Computed values

Compound  Symmetry  Case  Functional  Remark  Result  experimental value
Zr3Ti6CN2  C2/m  -  HSE06  -  electronic density of states near the Fermi level (within about 0.4 eV) 0.466 states/eV per atom  -
Nb5Cr  Cmmm  -3.6% biaxial strain in the (010) plane  SevenNet-l3i5 (machine-learned potential)  -  minimum optical phonon frequency ω_min at the Γ point (imaginary modes negative) 87.61 cm^-1  -
Y3Zn2In  P4/mmm  -  HSE06  -  formation energy -0.48 eV/atom  -
FeCr3Mo2  R-3m, No. 166  -1.5% strain applied along the [11-20] axis  PET-OMat-S (machine-learned potential)  without LO-TO splitting  highest phonon wavenumber at q = 0 (without LO–TO splitting) 379 cm^-1  -
GeSiC2  P-6m2, No. 187  +0.5% strain applied along the [11-20] axis  rev-vdW-DF2  -  minimum optical phonon frequency ω_min at the Γ point (imaginary modes negative) 43.02 cm^-1  -
GaInCu2Se3S  P1, No. 1  -  HSE06  -  minimum optical phonon frequency ω_min at the Γ point (imaginary modes negative) 62.47 cm^-1  -
GaRhFeZr  F-43m, No. 216  9 GPa  HSE06  -  minimum optical phonon frequency ω_min at the Γ point (imaginary modes negative) 210.6 cm^-1  -
scandium oxyorthosilicate  I4_1/amd, No. 141  -  PET-MAD-S 1.6 (machine-learned potential)  -  average volume per atom 12.4 Å^3/atom  -
BeCaSbH  P3m1, No. 156  -  PBEsol  -  formation energy -0.60 eV/atom  -
MgCdPb2Sb4  I-4  -  HSEsol+SOC  -  calculated band gap Eg 0.00 eV  -
SrNi2As2  I4/mmm  +1.5% biaxial strain in the (100) plane  r²SCAN  -  electronic density of states near the Fermi level (within about 0.2 eV) 0.623 states/eV per atom; E_strain 3.440 meV atom⁻¹; mean biaxial stress (tension positive) 2.004 GPa  -
PbZnF6  R-3, No. 148  +2% strain applied along the [1-100] axis  G0W0+BSE  -  Eb^exc of the direct-exciton ground state 0.995 eV; refractive index at 589 nm including excitonic effects 1.580  -
Hf2VCN2  Imm2  -  SevenNet-l3i5 (machine-learned potential)  not the ground state  minimum optical phonon frequency ω_min at the Γ point (imaginary modes negative) 100.7 cm^-1  -
TeO3  R-3c  -  r²SCAN  -  unit-cell edge length a 4.945 Å; c-axis length 13.08 Å; mass per unit volume 6.317 g/cm3; average distance from each atom to its closest neighbor 1.917 Å; shortest center-to-vertex distance in the Te coordination polyhedron 1.917 Å; maximum first-shell bond length around tellurium 1.917 Å  a = 4.896, c = 13.022 Å (diffraction), density = 5.08 g/cm³ (288 to 298 K)
Zn2AgAu2Ca  P-3m1, No. 164  -  r²SCAN  -  average volume per atom 19.1 Å^3/atom  -
HfTa2C2Si  I4mm, No. 107  -  HISS  -  electronic density of states near the Fermi level (within about 0.2 eV) 0.203 states/eV per atom  -
IrAgCs2Cl6  Fm-3m, No. 225  -  r²SCAN  doubtful: two programs disagree under PBEsol  hole effective mass mh* harmonically averaged over directions 2.651 m_e  -
IrZn3  I4/mmm, No. 139  in the unit cell of Zn3Al  MS2  -  electronic density of states near the Fermi level (within about 0.2 eV) 0.389 states/eV per atom; avg. Fermi velocity vF 6.630 10⁵ m/s  -
Zr6IrPd  I4/mmm  on the lattice of Ti6IrPd  HSE06  -  calculated band gap Eg 0.00 eV  -
YScAg4  Cmmm  -  PBEsol  -  formation energy -0.33 eV/atom  -
Ti5NbC6  P-3m1, No. 164  +3% strain applied along the [0001] axis  HISS  -  average volume per atom 10.3 Å^3/atom  -
changchengite (BiIrS)  -  -  LDA  -  calculated band gap Eg 0.77 eV  -
PdAl5  I4/mcm  -  r²SCAN  -  calculated band gap Eg 0.00 eV  -
Nb5MoN6  P-62m, No. 189  -  HSE06  -  formation energy -1.09 eV/atom  -